We ran r2SCAN+U on Mn3Zn3O8 (C2/m, no. 12) and found that its average volume per atom is 10.6 Å3/atom.
We ran r2SCAN meta-GGA on Ag3Au8In (P2/m) and found that its average volume per atom is 17.7 Å3/atom.
When PdTi3C (C2/m, no. 12) is calculated with r2SCAN meta-GGA, the average volume per atom is 14.1 Å3/atom.
We ran r2SCAN meta-GGA on Al11NiY (C2/m, no. 12) and found that its average volume per atom is 16.5 Å3/atom.
We ran r2SCAN meta-GGA on Cd2TlNaO4 (I4/mmm, no. 139) and found that its average volume per atom is 13.1 Å3/atom.
When Pt2ZrSc (Amm2, no. 38) is calculated with r2SCAN meta-GGA, the average volume per atom is 18.8 Å3/atom.
We ran r2SCAN meta-GGA on YbSb2O4Cl (P4/mmm, no. 123) and found that its average volume per atom is 15.4 Å3/atom.
When C14H17N5OS2Zn (P-1) is calculated with r2SCAN+rVV10, the average volume per atom is 10.3 Å3/atom.
When CuCr2O4H (P-6m2) is calculated with r2SCAN+U, the average volume per atom is 9.7 Å3/atom.
We ran r2SCAN meta-GGA on Ir2Mg3Ca2 (C2/m, no. 12) and found that its average volume per atom is 21.5 Å3/atom.
We ran r2SCAN meta-GGA on Cu4Ni2La (I4/mmm, no. 139) and found that its average volume per atom is 14.1 Å3/atom.
We ran r2SCAN meta-GGA on OsNiLa (Imma, no. 74) and found that its average volume per atom is 17.9 Å3/atom.
When C8H16Cl5NbO2 (P-1, no. 2) is calculated with r2SCAN+rVV10, the average volume per atom is 11.7 Å3/atom.
When Ba20As11 (P-1, no. 2) is calculated with r2SCAN+rVV10, the average volume per atom is 41.9 Å3/atom.
We ran r2SCAN meta-GGA on Zr3Fe8Ge (R3m) and found that its average volume per atom is 14.4 Å3/atom.
We ran r2SCAN meta-GGA on ZnAuAgTi (F-43m, no. 216) and found that its average volume per atom is 16.1 Å3/atom.
We ran r2SCAN meta-GGA on Zn2Ru3Nb2 (C2/m, no. 12) and found that its average volume per atom is 15.2 Å3/atom.
When LuCs3As2S8 (P-1, no. 2) is calculated with r2SCAN+rVV10, the average volume per atom is 30.6 Å3/atom.
When PtRh2Ni6 (C2/m, no. 12) is calculated with r2SCAN meta-GGA, the average volume per atom is 12.0 Å3/atom.
When Ni15NbSb4 (P4/mmm, no. 123) is calculated with r2SCAN meta-GGA, the average volume per atom is 12.5 Å3/atom.
We ran r2SCAN+rVV10 on uranyl tellurite (UTeO5) (Pbcm, no. 57) and found that its average volume per atom is 13.9 Å3/atom. Experiment gives it a volume of 15.30 Å³/atom (diffraction).
When AgNI (P21/c) is calculated with r2SCAN+rVV10, the average volume per atom is 28.3 Å3/atom.
We ran r2SCAN meta-GGA on Zn3Pt5 (Cmmm, no. 65) and found that its average volume per atom is 14.5 Å3/atom.
When VTlRb2OF5 (I4mm, no. 107) is calculated with r2SCAN+U, the average volume per atom is 18.4 Å3/atom.